Computed values

Within rVV10, GeSiN2O [Cc, No. 9] is found to have a CBM effective mass of 0.41 mₑ.

Within SevenNet-l3i5 (machine-learned potential), Ta2NbN3 [R32] is found to have a wavenumber of the lowest-lying optical phonon at the Brillouin zone centre (negative if imaginary) of 152.3 cm⁻¹.

Within PET-OMAD-S (machine-learned potential), PbZn2SeTe2 [Imm2] is found to have a wavenumber of the lowest-lying optical phonon at the Brillouin zone centre (negative if imaginary) of 26.10 cm⁻¹.

ordered W0.75Mo0.25O3 [Pmm2, No. 25] (+1.6% biaxial strain in the (001) plane) was studied in PET-MAD-S 1.6 (machine-learned potential) (remark: without LO-TO splitting), where its maximum zone-center phonon frequency (no LO-TO splitting) equals 967 cm⁻¹.

Within DFT-LDA, molybdenum mononitride [P63/mmc, No. 194] is found to have a density of states within about 0.2 eV of the Fermi energy of 0.383 states/eV per atom.

Experimentally, LuFe2 (C15 cubic Laves, Fd-3m) has an ordered moment of 1.7 μB (for Fe, neutron diffraction). Within SCAN, C15 LuFe2 [Fd-3m, No. 227] (spins ferromagnetic) is found to have a density of states within about 0.2 eV of the Fermi energy of 0.999 states/eV per atom, a near-EF spin polarization of -63.00 % and a largest atomic spin magnetic moment of 2.339 Bohr magnetons.

Within GGA-PBEsol, a sheet of WSeTe (-0.5% biaxial strain in its plane) is found to have a theoretical Eg of 1.45 eV.

Pb2Ge2Se3Te [Pm] was studied in rev-vdW-DF2, where its formation enthalpy equals -0.31 eV/atom.

SnTe [Cmcm] (-1.5% uniaxial strain along [100], other dimensions held) was studied in rev-vdW-DF2 (remark: doubtful), where its density of states within about 0.2 eV of the Fermi energy equals 0.045 states/eV per atom.

NbSSe [P63mc, No. 186] was studied in MS2, where its total density of states (TDOS) at EF equals 0.973 states/eV per atom.

Within PW91, potassium calcium iodide [P4/mbm, No. 127] is found to have a formation enthalpy of -1.82 eV/atom.

Within GGA-PBEsol, ordered Sn0.25Si0.75C [P-43m, No. 215] (+0.5% biaxial strain in the (111) plane) is found to have a direction-averaged hole mass mh (harmonic mean) of 0.597 mₑ, a strain energy of 0.858 meV per atom and an average in-plane stress (σxx + σyy)/2 (tensile > 0) of 2.442 GPa.

Within GGA-PBEsol, MoNb5CN5 [P3m1, No. 156] (at 8 GPa) is found to have a volume of 10.3 Å³/atom.

Experimentally, LaS2 (P4/nmm) has a = 4.147, c = 8.176 Å (Cu2Sb type). Experimentally, LaS2 (tetragonal) has a density of 4.9 g/cm³. Within GGA-PBEsol, LaS2 [P4/nmm] is found to have a density ρ of 5.177 g/cm^3, an average nearest-neighbor distance of 2.882 Å, a lattice parameter along the a axis of 3.988 Å, a unit-cell parameter c of 8.188 Å and a ⟨d⟩ from the La site to its 9 NNs of 2.960 Å.

ordered Ta0.5Nb0.5N [P-6, No. 174] (-1% biaxial strain in the (0001) plane) was studied in GGA-PBEsol, where its lattice parameter along the a axis equals 5.137 Å, its unit-cell parameter c equals 5.817 Å, its density ρ equals 11.31 g/cm^3, its average nearest-neighbor distance equals 2.063 Å, its minimum first-shell distance around Nb equals 2.027 Å and its d_max from Nb to its first coordination shell equals 2.158 Å.

A two-dimensional crystal of titanium vanadium telluride (TiVTe4) was studied in DFT-LDA, where its density of states within about 0.2 eV of the Fermi energy equals 0.646 states/eV per atom, its near-EF spin polarization equals 30.00 % and its largest atomic spin magnetic moment equals 1.117 Bohr magnetons.

Within rigid-ion Morse (force field), ordered Sn0.5Ge0.5O2 [Cmmm, No. 65] (-0.75% uniaxial strain along [010]) (remark: without LO-TO splitting) is found to have a maximum zone-center phonon frequency (no LO-TO splitting) of 927 cm⁻¹.

α-cristobalite silicon dioxide [P41212, No. 92] was studied in r²SCAN (remark: doubtful: it includes the strain energy of another functional's geometry), where its relative energy vs. the Cmce polymorph equals -10.40 meV per atom.

strontium ruthenium arsenide (SrRu2As2) [I4/mmm, No. 139] was studied in optB88-vdW, where its volume equals 20.2 Å³/atom.

Within GGA-PBE, zirconium tungsten selenide (ZrWSe5) [I4mm, No. 107] (at 6 GPa) (remark: doubtful) is found to have a density of states within about 0.2 eV of the Fermi energy of 0.527 states/eV per atom.

SrPbZrNbO6 [I-4, No. 82] was studied in MACE-MPA-0 (machine-learned potential), where its formation enthalpy equals -2.74 eV/atom.

Mg3Zn5S4Se4 [Pm, No. 6] (+1.5% uniaxial strain along [010]) was studied in GGA-PBEsol, where its lattice parameter along the a axis equals 9.408 Å, its lattice parameter b equals 4.012 Å, its unit-cell parameter c equals 9.404 Å, its density ρ equals 3.952 g/cm^3, its average nearest-neighbor distance equals 2.388 Å and its minimum first-shell distance around Se equals 2.426 Å.

ordered Ga0.5Al0.5P [P3m1, No. 156] (at 4 GPa) was studied in GGA-PBEsol (remark: without LO-TO splitting), where its maximum zone-center phonon frequency (no LO-TO splitting) equals 467 cm⁻¹.

In the lab, unstrained SiC (21R, R3m) shows a band gap of 2.86 eV (4.2 K, indirect, exciton gap (exciton binding energy not added)). Within GFN1-xTB (tight binding), 21R-silicon carbide (+1% uniaxial strain along [0001], other dimensions held) is found to have a theoretical Eg of 2.16 eV.